When ScCoGa$_{5}$ (P4/mmm, #123) is calculated with PET-OMat-S (machine-learned potential), the average volume per atom is 16 Å³ per atom. We ran r²SCAN+D3(BJ)-ATM on Hf$_{2}$VTe$_{6}$ (C2/m, #12) and found that its average volume per atom is 30 Å³ per atom. When CsNaBi$_{2}$Ti$_{4}$O$_{12}$ (Amm2, #38) (-1% equibiaxial strain in (001)) is calculated with HSE06, the theoretical band gap is 4.2 eV. We ran r²SCAN+D3(BJ) on TaWMoS$_{6}$ (Cm, #8) (+1% equibiaxial strain in (001)) and found that its d$_{max}$ from Ta to its first coordination shell is 2.456 Å and its strain perpendicular to the (001) plane is -0.303 %. We ran r²SCAN+SOC on SrCuSi (P63/mmc) and found that its average volume per atom is 23 Å³ per atom. When Pt$_{3}$PdS$_{8}$ (R$\bar{3}$m, #166) is calculated with rev-vdW-DF2, the electron effective mass is 0.35 m₀. We ran SevenNet-l3i5 (machine-learned potential) on CoPt (P$\bar{3}$m1, #164) (+0.5% equibiaxial strain in (0001)) (remark: doubtful: it relaxed to a cell whose proportions differ from the given one's by over 8%) and found that its average volume per atom is 14 Å³ per atom. Measurements on unstrained CoPt (P4/mmm) find a volume of 13.34 Å³/atom (diffraction). When ZrNbC$_{2}$ (P$\bar{3}$m1, #164) is calculated with HSEsol, the single-crystal elastic constant C33 is 555.2 GPa, the single-crystal elastic constant C44 is 240.0 GPa, the polycrystalline Poisson's ratio ν (Hill average) is 0.198, the longitudinal sound velocity v$_{l}$ (polycrystalline) is 8.941 km/s, the speed of sound (shear waves, polycrystal) is 5.487 km/s and the Debye temperature derived from elastic moduli is 793.5 K. When BaPbCu$_{2}$Se$_{2}$F$_{2}$ (P4mm, #99) is calculated with MS-PBEl, the optical absorption threshold at 10 per micron is 1.662 eV, the reflectance (589 nm) is 25.55 %, the real refractive index (589 nm) is 2.880, the extinction coefficient at 589 nm is 0.648, the real refractive index (193 nm) is 2.161 and the extinction coefficient at 193 nm is 1.876. We ran r²SCAN+D3(BJ) on As$_{4}$Se$_{2}$S$_{3}$ (C2/c, #15) (-1.2% [100] uniaxial strain) and found that its 50th-percentile optical transition energy is 4.005 eV, its strain energy E$_{s}$ is 0.765 meV atom⁻¹ and its longitudinal stress in uniaxial tension (+) or compression (−) is -0.757 GPa. We ran PBEsol on Y2MnCu4As3 (P-4m2) and found that its ΔH$_{f}$ is -0.5 eV per atom. When CdHgZn$_{2}$Te$_{4}$ (Pmm2, #25) (Pm chemical order, 62% hetero-pairs) is calculated with HSE06, the average volume per atom is 32 Å³ per atom.